{"compound": "Fe5B2P", "space_group": "No. 140", "system": "+3% equibiaxial strain in (001)", "lab value": "unstrained Fe5B2P (tetragonal Cr5B3 type, I4/mcm): a = 5.477, c = 10.349 Å (20 K, powder XRD)", "method": "PBEsol", "cell length a [Å]": 5.552, "c-axis lattice parameter [Å]": 9.874, "ρ [g/cc]": 7.241, "⟨dNN⟩ [Å]": 2.102, "d_min(Fe–first shell) [Å]": 2.128, "longest Fe–X distance (X = first-shell neighbor) [Å]": 2.651}
{"compound": "Ni2AsBi", "space_group": "No. 187", "system": "-0.75% equibiaxial strain in (0001)", "method": "PBEsol", "cell volume per atom [Å³/atom]": 16}
{"compound": "Ge2STe", "space_group": "R3m", "system": "+1.5% biaxial strain in the (10-10) plane, other dimensions held", "method": "PBE", "energy relative to the unstrained structure [meV atom⁻¹]": 2.784, "mean biaxial stress (tension positive) [GPa]": 1.136}
{"compound": "CsTlPtCl3Br3", "space_group": "No. 160", "method": "PBE", "softest optical mode frequency at q = 0 (negative if unstable) [cm^-1]": 11.49, "orientationally averaged electronic relative permittivity εr,∞": 3.683}
{"compound": "SnGeO4", "space_group": "No. 65", "system": "+1.5% [010]/[001] shear strain", "method": "PBE0@PBE", "calculated E_gap [eV]": 3.1}
{"compound": "fluorite-type nickel disilicide", "system": "-0.8% strain applied along the [001] axis", "lab value": "unstrained NiSi2 (Fm-3m): volume = 13.17 Å³/atom (diffraction)", "method": "LDA", "cell volume per atom [Å³/atom]": 13}
{"compound": "silver orthovanadate", "space_group": "No. 2", "system": "+2% equibiaxial strain in (001)", "method": "r²SCAN", "cell length a [Å]": 5.085, "lattice constant b [Å]": 5.733, "c-axis lattice parameter [Å]": 9.398, "ρ [g/cc]": 6.180, "⟨dNN⟩ [Å]": 1.908, "d_min(Ag–first shell) [Å]": 2.155}
{"compound": "Na2MoCl3Br3", "space_group": "No. 160", "method": "PET-OMat-S (machine-learned potential)", "cell volume per atom [Å³/atom]": 31}